First-principles data

Crystal  Space group  System  observed  Functional  Remark  Result
LaPdSi2  Cmcm  under biaxial strain of +0.75% in the (001) plane  -  HSE06  doubtful: the k-mesh, or the interpolation on it, may be too coarse  density of states within about 0.2 eV of the Fermi level 0.345 states/eV per atom
Cu2ZnTiSe4  I-42m  -  -  SevenNet-0 (machine-learned potential)  -  elastic constant C44 20.39 GPa; Poisson's ratio (Hill average) 0.380; longitudinal speed of sound in a polycrystal 3.857 km/s; transverse speed of sound in a polycrystal 1.697 km/s; elastic Debye temperature 201.4 K
InAl2  P-3m1  under biaxial strain of -2% in the (0001) plane  -  PBEsol  without LO-TO splitting  top optical phonon 257 cm-1
InCuFe2S4  I-42m  under biaxial strain of +1.5% in the (001) plane  -  PBEsol+DMFT  -  largest lasting moment of a d shell in the paramagnet 2.899 μB; largest instantaneous moment of a d shell 3.041 μB
Zn2Ge3O8  C2/m  -  -  r²SCAN  -  mean electron mass 0.28 m_e
MoRu6Co3  P3m1  +3% biaxial strain in the (10-10) plane  -  r²SCAN  -  lattice constant c 21.55 Å; density 10.78 g/cm³; mean distance to the nearest neighbour 2.599 Å; shortest distance from Ru to its first shell of neighbours 2.607 Å; longest distance from Ru to its first shell of neighbours 2.766 Å; strain normal to the (10-10) plane -2.288 %
ZnTiBr6  Fm-3m  -  -  PET-MAD-S 1.6 (machine-learned potential)  -  lowest optical phonon at the zone centre (negative if imaginary) -77.03 cm⁻¹
BaCdNH  P63mc  -  -  PET-MAD-S 1.6 (machine-learned potential)  -  lowest optical phonon at the zone centre (negative if imaginary) 42.15 cm⁻¹
ordered K0.5Rb0.5CdIrCl6  C2  under uniaxial strain of +2% in the [100] direction  -  PBEsol  -  volume 29 Å³/atom
Ru2RhNi2Co5  R-3m  -  -  PBEsol  -  density of states within about 0.2 eV of the Fermi level 1.617 states/eV per atom; spin polarisation near the Fermi level -28.95 %; largest spin moment on one atom 1.787 μB
Nb2PtAl3  P63/mmc  at the lattice parameters of Nb2NiAl3  -  rev-vdW-DF2  -  density of states within about 0.4 eV of the Fermi level 0.391 states/eV per atom
TlNaBi2Ti4O12  Amm2  -  -  PBEsol  -  energy of formation -2.4 eV/atom
Ag2ZnSiSSe3  Cm  50% unlike-species pairs, Cm ordering  -  PBEsol  -  calculated band gap 0.7 eV
MgZrBi  P4/nmm  -  -  LAK  -  volume 26 Å³/atom
NaLuRhSb  P-43m  -  -  r²SCAN  -  energy of formation -0.5 eV/atom
Cd3ZnS3Se  P4/mmm  -  -  HSE06  -  density of states within about 0.2 eV of the Fermi level 0.035 states/eV per atom
CdHgS2  Pna21  -1.5% biaxial strain in the (001) plane  -  HSE06  -  volume 25 Å³/atom
Rh2RuAl4  R3m  -  -  MACE-MPA-0 (machine-learned potential)  -  shear modulus (Hill average) 61.88 GPa; Young's modulus (Hill average) 160.7 GPa; elastic constant C11 210.1 GPa; elastic constant C12 87.14 GPa; elastic constant C13 74.90 GPa; elastic constant C33 319.0 GPa
CaPdSn2  Cmcm  -  a = 4.427, b = 11.138, c = 7.456 Å (X-ray diffraction, on the paper's own axes)  r²SCAN  -  lattice constant a 4.447 Å; lattice constant b 11.20 Å; lattice constant c 7.487 Å; density 6.842 g/cm³; mean distance to the nearest neighbour 2.853 Å; shortest distance from Ca to its first shell of neighbours 3.057 Å
C10H6Br2AuI4N2  P-1  -  -  PBEsol+D3(BJ)  doubtful: it includes the strain energy of another functional's geometry  energy of formation 0.0 eV/atom
fcc Cu  -  -  -  HSE06  -  density of states within about 0.2 eV of the Fermi level 0.223 states/eV per atom; mean Fermi velocity 14.84 10⁵ m/s
Pd3Au2Ga2  C2/m  -  -  BEEF-vdW  -  density of states within about 0.2 eV of the Fermi level 0.395 states/eV per atom
Lu2GaSi2  Immm  -  -  PBEsol  without LO-TO splitting  top optical phonon 416 cm-1
BaIn2O4  I4/mmm  -  -  SCAN  -  hole mass (harmonic mean over directions) 1.470 m_e
C16H12N8O2  P-1  -  -  PBE0+SOC  -  calculated band gap 3.6 eV
Li2CdSiS2Se2  Cc  under biaxial strain of -1.5% in the (001) plane  -  HSE06  -  calculated band gap 3.1 eV
Cr2OSBr2  Pmmn  under 0.5 GPa pressure  -  TM  -  net moment 1.0 μB/atom
La5Ag4Al  P4/mmm  -  -  PET-OMAD-S (machine-learned potential)  -  bulk modulus 52 GPa
Mn2Hf2CSi2  I4/mmm  nonmagnetic calculation  -  LDA  -  calculated band gap 0.0 eV
LaCsSeTe  R3m  -  -  HSE06  -  bulk modulus 29 GPa
La6MoO12  R-3  -  -  PET-OMat-S (machine-learned potential)  -  volume 16 Å³/atom
TaNb2CN2  P3m1  at the lattice parameters of TaW2CN2  -  MS2  -  density of states within about 0.2 eV of the Fermi level 0.375 states/eV per atom